Computed values

Q: What does r2SCAN+rVV10 give for the (110) surface of Co4CuGa5 in P4/mmm (6.0 Å film)?
A: The density of states within about 0.2 eV of the Fermi energy is 0.527 states/eV per atom, the spin polarization around the Fermi energy is -15.97 % and the maximum local spin moment is 1.644 μ_B.

Task: estimate the HSE06 result for a sheet of ordered PtS₀.₇₅Se₁.₂₅ (remark: doubtful).
Answer: electron affinity χ 4.16 eV

Task: estimate the r2SCAN result for the (100) surface of orthorhombic ordered Ta₀.₇₅Nb₀.₂₅P in Imm2, No. 44 (t_film = 8.2 Å).
Answer: workfunction 4.18 eV

Q: What does SG4 give for tetragonal TiRu₃RhAl₃ in P4mm, No. 99 (remark: doubtful: it includes the strain energy of another functional's geometry)?
A: The ΔH_f is -0.76 eV/atom.

Task: estimate the HSE06 result for Ru incorporated on the Mg sublattice (Ru_Mg) in wolframite-type MgMoO₄ in P2/c, No. 13 (1-in-4 replacement).
Answer: computed maximum gap around the Fermi energy 1.986 eV and computed gap between the highest occupied and lowest unoccupied levels 1.595 eV
As measured, MgMoO4 (C2/m) has an optical gap of 4.97 eV (the energy at which the edge's Urbach tails converge, from 100 to 500 K, by optical absorption, on a single crystal).

Q: What does r2SCAN+SOC give for a neutral Pd vacancy (next to 5 Pd, 8 Zn and 1 Zr) in ZrPd4Zn5 in P4/mmm (40-atom cell)?
A: The density of states within about 0.4 eV of the Fermi energy is 0.425 states/eV per atom.

Q: What does PET-MAD-S 1.6 (machine-learned potential) give for B incorporated on the C sublattice (B_C) in rhombohedral MgHf₂C in R-3m, No. 166 (1-in-13 replacement)?
A: The substitution energy is 1.20 eV.

Task: estimate the LDA result for the (001) surface of cubic ordered Si₀.₅Sn₀.₅ in I2₁3, No. 199 (hydrogen-terminated film, 10.7 Å thick).
Answer: density of states within about 0.2 eV of the Fermi energy 0.179 states/eV per atom and surface energy γ relative to the bulk crystal and gas-phase H₂ 0.032 J m-2

Task: estimate the DD-PBE0 result for Se incorporated on the O sublattice (Se_O) (6-fold site) in monoclinic Cs₂CaCd₂O₄ in C2/m, No. 12 (1-in-12 replacement).
Answer: computed maximum gap around the Fermi energy 3.250 eV and computed gap between the highest occupied and lowest unoccupied levels 3.250 eV

Task: estimate the r2SCAN+D4 result for the (010) surface of La2OS2 in Cmc21 (22.9 Å film).
Answer: electron affinity χ 2.63 eV

Task: estimate the HSE06 result for the (110) surface of NiZnAl4 in I41/amd (8.2 Å film).
Answer: density of states within about 0.2 eV of the Fermi energy 0.340 states/eV per atom

Task: estimate the r2SCAN result for Au substituting for Cd in Cd2HgO3 in R-3m (1 in 8).
Answer: substitution energy 3.33 eV

Task: estimate the HISS result for the (100) surface of orthorhombic Ba₂ZnBi₂ in Cmc2₁, No. 36 (t_film = 9.7 Å).
Answer: ionization potential (IP) 3.78 eV

Q: What does r2SCAN give for a sheet of Ac₂SiBr₂?
A: The ionization potential (IP) is 4.75 eV.

Task: estimate the r2SCAN result for the (010) surface of orthorhombic BaRh₂In₅ in Immm, No. 71 (t_film = 19.5 Å).
Answer: surface energy 0.88 J m-2

Q: What does PBEsol give for a neutral missing P atom (v_P) in monoclinic RbNaCuP in P2₁/m, No. 11 (supercell of 32 atoms) (remark: doubtful: the moment doesn't fit the electron count, so bands are partly filled on this k-mesh)?
A: The computed maximum gap around the Fermi energy is 0.747 eV and the computed gap between the highest occupied and lowest unoccupied levels is 0.000 eV.